Calculated properties

## BaPt3Ge2 (space group P6/mmm)
PET-OMat-S (machine-learned potential) results
remark: doubtful: it relaxed to a cell whose proportions differ from the given one's by over 8%
elastic constant C44: 23.56 GPa
Poisson's ratio (Hill average): 0.369
longitudinal speed of sound in a polycrystal: 3.519 km/s
transverse speed of sound in a polycrystal: 1.602 km/s
elastic Debye temperature: 197.9 K

## Rh$_{5}$Mg (space group R32, No. 155), biaxial ε$_{∥}$ = +2.4%, (0001) plane
DFT (PBEsol) results
lowest optical phonon at the zone centre (negative if imaginary): 90.00 cm⁻¹

## Al$_{3}$P$_{2}$N (space group P-4m2, No. 115)
DFT (r2SCAN) results
remark: without LO-TO splitting
highest zone-center phonon frequency: 593 cm⁻¹

## AuCu4InSn2 (space group Pmm2)
DFT (PBEsol) results
remark: doubtful: the cell and its end members may not have kept one structure
energy of mixing from AuCu4Sn3 and AuCu4In3 in the Pmm2 structure: 4.138 meV/atom

## ordered W$_{0.5}$Mo$_{0.5}$Si$_{0.5}$Ge$_{1.5}$ (space group Cm, No. 8), -0.5% [100] uniaxial strain
SCAN results
density of states within about 0.2 eV of the Fermi level: 0.124 states/eV per atom

## Ca$_{3}$GeO (space group Imma, No. 74), biaxial ε$_{∥}$ = +0.75%, (001) plane
hybrid DFT (HSE06) results
theoretical band gap: 0.60 eV
expt.: Ca3GeO (Imma): optical gap 0.8 eV (from a Tauc plot for a direct gap, at room temperature, by diffuse reflectance, on a pressed powder)

## Al$_{9}$Ti$_{2}$Y (space group P-3m1, No. 164)
DFT (PBEsol) results
density of states within about 0.4 eV of the Fermi level: 0.474 states/eV per atom
shear modulus (Hill average): 68.10 GPa
Young's modulus (Hill average): 166.4 GPa
highest zone-centre vibration of the computed cell: 360.1 cm⁻¹
energy of mixing from YAl3 and TiAl3 in the Pm-3m structure: 23.41 meV/atom
Poisson's ratio (Hill average): 0.222

## BiInRb$_{2}$IBr$_{5}$ (space group P1, No. 1)
DFT (PBEsol) results
lowest optical phonon at the zone centre (negative if imaginary): 27.30 cm⁻¹